First-principles data

DFT (PBE) predicts that Hf$_2$CO in P-3m1 has a mean density of states in a window of roughly ±0.2 eV centred on E$_F$ of 0.252 states/eV per atom and an average Fermi velocity of 3.811 10⁵ m/s.

DFT (PBE) gives anti-NiAs-type NbN a mean density of states in a window of roughly ±0.2 eV centred on E$_F$ of 0.195 states/eV per atom and an average Fermi velocity of 4.879 10⁵ m/s.

DFT (PBEsol) predicts that tantalum niobium molybdenum phosphide (TaNbMoP$_3$) in P-6 has a mean density of states in a window of roughly ±0.2 eV centred on E$_F$ of 0.421 states/eV per atom, a modulus of rigidity (Hill average) of 133.1 GPa, a Young's modulus (Voigt–Reuss–Hill average) of 331.2 GPa, a second-order elastic constant C$_{11}$ of 316.9 GPa, a second-order elastic constant C$_{12}$ of 116.3 GPa and a second-order elastic constant C$_{13}$ of 172.4 GPa.

rVV10 gives Cu2Al3 in P-3m1 (+2% biaxial strain in the (0001) plane) a mean density of states in a window of roughly ±0.2 eV centred on E$_F$ of 0.311 states/eV per atom, an E$_{strain}$ of 8.376 meV atom⁻¹ and an avg. in-plane stress (+ = tension) of 4.053 GPa.

revPBE gives AlAg in P4/nmm a mean density of states in a window of roughly ±0.2 eV centred on E$_F$ of 0.381 states/eV per atom and an average Fermi velocity of 8.840 10⁵ m/s.

r2SCAN meta-GGA gives cobalt telluride (CoTe) in P6$_3$/mmc (in the RhTe lattice) a mean density of states in a window of roughly ±0.2 eV centred on E$_F$ of 0.634 states/eV per atom, an average Fermi velocity of 4.366 10⁵ m/s, a spin polarisation in the vicinity of the Fermi level of -5.84 % and a largest on-site spin moment of 1.497 μB.

SCAN predicts that CsCl-type PdMg in Pm-3m has a mean density of states in a window of roughly ±0.2 eV centred on E$_F$ of 0.435 states/eV per atom and an average Fermi velocity of 8.009 10⁵ m/s.

r2SCAN meta-GGA predicts that tantalum niobium carbide (TaNbC) in P3m1 has a mean density of states in a window of roughly ±0.2 eV centred on E$_F$ of 0.244 states/eV per atom, an average Fermi velocity of 4.150 10⁵ m/s, an unscreened plasma energy averaged over polarisation directions of 3.356 eV, an in-plane Drude plasma frequency of 3.237 eV, an intraband plasma energy for polarisation parallel to the c axis of 3.583 eV and a product of resistivity and electron mean free path, averaged over directions of 24.39 10⁻¹⁶ Ω m².

DFT (PBE) gives Ti2O3 in P-3m1 a mean density of states in a window of roughly ±0.2 eV centred on E$_F$ of 0.462 states/eV per atom.

WC predicts that RuCu2Al in F-43m (remark: doubtful) has a mean density of states in a window of roughly ±0.2 eV centred on E$_F$ of 0.362 states/eV per atom.

In the lab, HfN (Fm-3m) shows a plasma energy of 7.3 eV (film, 295 K, Drude-Lorentz fit to published optical spectra). r2SCAN meta-GGA predicts that δ-HfN has a mean density of states in a window of roughly ±0.2 eV centred on E$_F$ of 0.298 states/eV per atom, an average Fermi velocity of 11.14 10⁵ m/s, an unscreened plasma energy averaged over polarisation directions of 9.331 eV and a product of resistivity and electron mean free path, averaged over directions of 6.596 10⁻¹⁶ Ω m².

r2SCAN meta-GGA gives hcp Cd in P63/mmc (+1.6% uniaxial strain along [0001], other dimensions held) a mean density of states in a window of roughly ±0.2 eV centred on E$_F$ of 0.205 states/eV per atom and an average Fermi velocity of 15.02 10⁵ m/s.

WC gives titanium molybdenum nitride (TiMoN$_2$) in P-6m2 a mean density of states in a window of roughly ±0.2 eV centred on E$_F$ of 0.580 states/eV per atom and an average Fermi velocity of 2.697 10⁵ m/s.

DFT (PBE) gives Mo$_2$NP in P-6m2 a mean density of states in a window of roughly ±0.2 eV centred on E$_F$ of 0.646 states/eV per atom and an average Fermi velocity of 3.908 10⁵ m/s.

DFT (PBEsol) predicts that CsCl-type HfRu has a mean density of states in a window of roughly ±0.2 eV centred on E$_F$ of 0.228 states/eV per atom, an average Fermi velocity of 7.346 10⁵ m/s, a modulus of rigidity (Hill average) of 105.0 GPa, a Young's modulus (Voigt–Reuss–Hill average) of 271.2 GPa, a second-order elastic constant C$_{11}$ of 406.4 GPa and a second-order elastic constant C$_{12}$ of 121.7 GPa.

In experiments on unstrained Rb (Im-3m), the plasma energy is 3.65 eV (from optical plasma edge, core polarisation neglected). DFT (PBE) predicts that bcc Rb ((111) in-plane biaxial strain of +2.4%, no out-of-plane cell relaxation) has a mean density of states in a window of roughly ±0.2 eV centred on E$_F$ of 0.899 states/eV per atom, an average Fermi velocity of 7.358 10⁵ m/s, an unscreened plasma energy averaged over polarisation directions of 3.739 eV, an in-plane Drude plasma frequency of 3.739 eV, an intraband plasma energy for polarisation parallel to the c axis of 3.738 eV and a product of resistivity and electron mean free path, averaged over directions of 25.69 10⁻¹⁶ Ω m².